Calculated properties

Q: What does r²SCAN+rVV10 give for Ba5Au4Te3 [P-3m1]?
A: The volume per atom is 35 Å³ per atom.

Q: What does PBEsol give for MgPd2Ga [Fm-3m]?
A: The volume per atom is 15 Å³ per atom.

Task: estimate the r2SCAN result for Pt3CuAl8 [I4/mmm].
Answer: volume per atom 17 Å³ per atom

Q: What does r2SCAN give for AgCuS [Cmme]?
A: The volume per atom is 20 Å³ per atom.
As measured, AgCuS (Pmc21) has a volume of 17.63 Å³/atom (120 K, diffraction).

Q: What does r2SCAN give for scandium(II) oxide [Pm-3m]?
A: The volume per atom is 13 Å³ per atom.

Q: What does r²SCAN+rVV10 give for Na2PdP2O7 [Imm2]?
A: The volume per atom is 12 Å³ per atom.
Experimentally, Na2PdP2O7 (C2/c) has a volume of 12.96 Å³/atom (diffraction).

Task: estimate the r²SCAN+rVV10 result for KPdH4 [Cmcm].
Answer: volume per atom 13 Å³ per atom

Task: estimate the r²SCAN+rVV10 result for thallium monochloride [Cmcm].
Answer: volume per atom 30 Å³ per atom
As measured, TlCl (Pm-3m) has a volume of 29.68 Å³/atom (diffraction).

Q: What does HSE06 give for YSnSbO6 [P42nm]?
A: The volume per atom is 13 Å³ per atom.

Q: What does r2SCAN give for LiCu3S8 [P-4]?
A: The volume per atom is 20 Å³ per atom.

Task: estimate the r2SCAN result for KZnAs [P-6m2].
Answer: volume per atom 26 Å³ per atom
When KZnAs (P63/mmc) is measured, the volume is 26.43 Å³/atom (diffraction).

Q: What does r²SCAN+rVV10 give for Lu2SbCl2 [P-3m1]?
A: The volume per atom is 26 Å³ per atom.

Task: estimate the r2SCAN result for Rh3PbSn2 [P6/mmm].
Answer: volume per atom 20 Å³ per atom

Task: estimate the r2SCAN result for CaCu2P2 [P-3m1].
Answer: volume per atom 17 Å³ per atom

Q: What does r²SCAN+rVV10 give for sodium tetrachlorogallate [P212121]?
A: The volume per atom is 25 Å³ per atom.

Task: estimate the r²SCAN+rVV10 result for K2BaI4 [I-42d].
Answer: volume per atom 41 Å³ per atom

Q: What does r2SCAN give for Mg2GeO4 [Fd-3m]?
A: The volume per atom is 10 Å³ per atom.
In experiments on Mg2GeO4 (Fd-3m), the volume is 10.01 Å³/atom (diffraction).

Task: estimate the r²SCAN+rVV10 result for TiTaTe4 [P2/m].
Answer: volume per atom 27 Å³ per atom

Q: What does r2SCAN give for UCoC2 [P4/nmm]?
A: The volume per atom is 11 Å³ per atom.

Task: estimate the r²SCAN+rVV10 result for KBaBiTe [P21/m].
Answer: volume per atom 38 Å³ per atom

Q: What does r2SCAN give for Li8As2Te [Immm]?
A: The volume per atom is 17 Å³ per atom.

Task: estimate the HSE06 result for CsPSe2 [C2/m].
Answer: volume per atom 42 Å³ per atom

Q: What does r2SCAN give for LaSiH [Cmcm]?
A: The volume per atom is 18 Å³ per atom.

Q: What does r2SCAN give for cubic potassium hexabromopalladate?
A: The volume per atom is 31 Å³ per atom.